Simulation summary

MACE-MPA-0+D3(BJ) (machine-learned potential) predicts that 3C-CSi ((001) in-plane biaxial strain of -3%, no out-of-plane cell relaxation) has a ΔE vs. the undeformed cell of 31.58 meV atom⁻¹ and an average in-plane stress (tensile positive) of -17.46 GPa.
r2SCAN meta-GGA predicts that demicheleite-(Cl) (BiClS) ((001) in-plane biaxial strain of +0.5%) has a computed minimum direct energy gap of 2.224 eV. Experiment gives unstrained BiClS (Pnma) a band gap of 1.89 eV (experimental value quoted from Springer Materials).
r2SCAN meta-GGA gives N4O4SbTa3 (Cm, No. 8) an avg. NN distance at the Sb site (6 neighbors) of 2.033 Å.
SevenNet-l3i5 (machine-learned potential) predicts that CdZnS2 (cadmium zinc sulfide) (P3m1, No. 156) (remark: without LO-TO splitting) has a highest optical phonon frequency at Γ of 306 cm⁻¹.
DFT-LDA predicts that Bi2Te3 (bismuth telluride) (R-3m, No. 166) ((0001) in-plane biaxial strain of -1.5%) (remark: doubtful: the gap is so narrow that the bands may be inverted) has a hole effective mass mh* harmonically averaged over directions of 0.050 m₀. In experiments on unstrained Bi2Te3 (R-3m), the hole mass is 0.2 m_e (300 K).
PBE+rVV10L predicts that Ge7Si (Cm, No. 8) (at a pressure of 2 GPa) has an average DOS within approximately ±0.2 eV of the Fermi level of 0.025 states/eV per atom.
DFT-LDA predicts that SnSiO4 (Cmmm) (remark: without LO-TO splitting) has a highest optical phonon frequency at Γ of 847 cm⁻¹.
PET-MAD-S 1.6 (machine-learned potential) predicts that tetragonal BaO3Ti ((001) in-plane biaxial strain of +1.5%) has a ΔE vs. the undeformed cell of 5.175 meV atom⁻¹ and an average in-plane stress (tensile positive) of 4.227 GPa.
PET-OMat-S (machine-learned potential) gives Co4ZnPb intermetallic (P-6m2, No. 187) a bulk modulus B0 of 127 GPa.
DFT (PBEsol) predicts that AsHg3P (P-6m2, No. 187) has an average DOS within approximately ±0.2 eV of the Fermi level of 0.291 states/eV per atom.
DFT-LDA predicts that a sheet of La2GeBr2 (+0.8% biaxial strain in its plane) has a ΔE vs. the undeformed cell of 0.847 meV atom⁻¹ and a mean in-plane 2D stress (positive = tensile) of 0.593 N/m.
DFT (PBE) predicts that ScZnInO4 (scandium zinc indium oxide) (R3m, No. 160) has a computed minimum direct energy gap of 1.448 eV.
PET-MAD-S 1.6 (machine-learned potential) gives PdAu intermetallic (R-3m, No. 166) an atomic volume of 16 Å^3/atom.
PBE+U predicts that rhodochrosite (CMnO3) (remark: not the ground state) has a maximum atom-resolved spin moment of 4.706 Bohr magnetons. Experiment gives it an ordered moment of 5 μB (calcite, for Mn).
PBEsol+D3(BJ) predicts that In2TeP (Imma) (at 8 GPa) has an average DOS within approximately ±0.2 eV of the Fermi level of 0.180 states/eV per atom.
DFT (PBE) gives AsBiGaIn (Pmm2, No. 25) (fixed InGaAsSb cell) (remark: doubtful) an average DOS within approximately ±0.2 eV of the Fermi level of 0.068 states/eV per atom.
r2SCAN+SOC predicts that B1 SbY has a polycrystalline Poisson's ratio ν (Hill average) of 0.241, a polycrystalline longitudinal sound velocity of 4.476 km/s, an aggregate shear-wave velocity VS of 2.616 km/s and a θD from the mean sound velocity of 278.1 K.
SCAN gives CGeSiTi (P3m1, No. 156) an average DOS within approximately ±0.2 eV of the Fermi level of 0.108 states/eV per atom.
GFN1-xTB (tight binding) predicts that Ga3AlN4 (gallium aluminum nitride) (P3m1, No. 156) has an atomic volume of 13 Å^3/atom.
DFT (PBE) predicts that NdTe (neodymium telluride) (Fm-3m, No. 225) has a unit-cell parameter a of 6.447 Å, a density ρ of 6.737 g cm⁻³ and a mean nearest-neighbour distance of 3.224 Å. As measured, NdTe (Fm-3m) has a = 6.282 Å (diffraction) and a density of 7.4 g/cm³ (cubic, theoretical density).
WC predicts that Ba2ZnWO6 (barium zinc tungsten oxide) (Fm-3m, No. 225) (+1.2% uniaxial strain parallel to [110]) has a hole effective mass mh* harmonically averaged over directions of 1.570 m₀, a ΔE vs. the undeformed cell of 1.050 meV atom⁻¹ and a uniaxial tensile stress (negative in compression) of 2.096 GPa.
PET-MAD-S 1.6 (machine-learned potential) gives CuCdInO3 (copper cadmium indium oxide) (P3m1, No. 156) (at a pressure of 20 GPa) an atomic volume of 11 Å^3/atom.
DFT (PBEsol) predicts that AsCNi8 (P4/mmm, No. 123) has an average DOS within approximately ±0.2 eV of the Fermi level of 1.415 states/eV per atom, a DOS spin polarization near EF of -42.25 % and a maximum atom-resolved spin moment of 0.715 Bohr magnetons.
PET-OMat-S (machine-learned potential) gives HfTiSi2 (hafnium titanium silicide) (Pmc21, No. 26) ((001) in-plane biaxial strain of +4.5%) a ΔE vs. the undeformed cell of 50.04 meV atom⁻¹ and an average in-plane stress (tensile positive) of 10.68 GPa.